With PET-MAD-S 1.6 (machine-learned potential), we obtain for orthorhombic Hf2NbTa2C5 [Imm2, #44] a formation energy of -0.9 eV per atom.

Calculations on a (111)-cut slab of Ni3Fe (thickness ≈ 8 Å, Pt substituted for the outermost Ni) with DFT (PBEsol) yield a workfunction of 5.5 eV.

With DFT-LDA, we obtain for a sheet of YCl [R-3m] (1 layer) (remark: doubtful: it includes the strain energy of another functional's geometry) a cleaving energy of 0.1 J/m².

Calculations on rhombohedral WSTe [R3m, #160] with PBE+D3(BJ) yield an a-axis length of 3.327 Å, a lattice constant c of 19.31 Å, a ρ_calc of 9.244 g/cm3, an average nearest-neighbour interatomic distance of 2.523 Å and an average distance between W and its 6 nearest neighbours of 2.571 Å.

Calculations on periclase (MgO) with HSE06 hybrid DFT yield a calculated width of the largest electronic gap close to EF of 6.596 eV and a calculated ε(lowest unoccupied) − ε(highest occupied) of 6.596 eV. When it is measured, the band gap is 7.8 eV.

Calculations on P substituting for S (site 6 of 8) in NbWMo2S8 [P1] (1 in 16) with vdW-DF-C09 (remark: doubtful: it includes the strain energy of another functional's geometry) yield a substitution energy E_sub of 2.2 eV.

With r2SCAN meta-GGA, we obtain for a (10-10)-oriented surface of Cr2GaC MAX phase [P6_3/mmc, #194] (film 9.8 angstroms in thickness) (remark: doubtful) a workfunction of 4.2 eV.

Calculations on Bi substituting for Mo (site 4 of 4) in WMo7N8 [P-6m2] (14.3% Bi) with DFT (PBE) yield a mean dopant–neighbour distance over the 6 closest atoms of 2.793 Å and a relative change in mean atomic volume of 8.997 %.

Calculations on an atomically thin sheet of ordered MoSe1.5Te0.5 with DFT (PBEsol) (remark: doubtful) yield an E_vac − E_CBM of 3.6 eV.

Calculations on hexagonal Al4P2S3 [P-6m2, #187] with DFT (PBE) (remark: without LO-TO splitting) yield a highest phonon wavenumber at q = 0 (without LO–TO splitting) of 406 1/cm.

With PET-MAD-S 1.6 (machine-learned potential), we obtain for cubic Cs2SrPbF6 [Fm-3m, #225] a VRH shear modulus G of 19.03 GPa, an E_VRH of 49.79 GPa, a maximum phonon frequency at Γ (simulation cell) of 426.9 1/cm, a Poisson's ratio from the Hill-averaged bulk and shear moduli of 0.308, an isotropic aggregate VP of 3.679 km s⁻¹ and a shear sound speed (polycrystalline) of 1.936 km s⁻¹.

With PET-OMAD-S (machine-learned potential), we obtain for HfGa2-type TiAl2 a formation energy of -0.4 eV per atom.